rhombohedral LaFeO3 (R-3c)
functional: r2SCAN+U
formation energy: -2.8 eV per atom
expt.: LaFeO3 (Pnma): formation enthalpy = -1351 kJ/mol, or -2.801 eV/atom (compiled experimental thermochemistry)

LiF (R3m)
functional: hybrid DFT (HSE06)
formation energy: -3.0 eV per atom
expt.: LiF (Fm-3m): formation enthalpy = -611.7 kJ/mol (298 K)

Ag3Au2SbTe4 (Cmc21, No. 36)
functional: r2SCAN+rVV10
formation energy: 0.0 eV per atom

CoFeO2(OH)2 (Pm, No. 6)
functional: r2SCAN+U
formation energy: -1.3 eV per atom

HfZr2NbAl3 (P-6m2, No. 187)
functional: DFT (r2SCAN)
formation energy: -0.4 eV per atom

La2FeMoO6 (P21/c)
functional: DFT (r2SCAN)
formation energy: -2.8 eV per atom

BaAg2 (P6/mmm, No. 191)
functional: DFT (r2SCAN)
formation energy: -0.3 eV per atom

TlCuTe (Pnma, No. 62)
functional: DFT (r2SCAN)
formation energy: -0.2 eV per atom